Simulation summary

* Ti3Pt2NiGe3 [Imm2], (010) surface, 12.3 Å film: HSE06 computed band gap 0.30 eV
* Ti3SiO [Cmcm], (110) surface, 6.0 Å film: HSE06 density of states within about 0.2 eV of the Fermi level 0.506 states/eV per atom
* tetragonal GaZnAg [I4mm, No. 107], (110)-oriented surface, film 12.2 angstroms in thickness: r²SCAN+rVV10 work function 4.36 eV
* orthorhombic scandium(III) sulfide [Fddd, No. 70], La dopant on a Sc site (site 2 of 2), 6.25% La-doped: HISS computed widest gap near the Fermi level 2.565 eV, computed gap between filled and empty levels 2.565 eV; vs measured: undoped Sc2S3 (Fddd): band gap 2.53 eV (powder, diffuse reflection spectroscopy)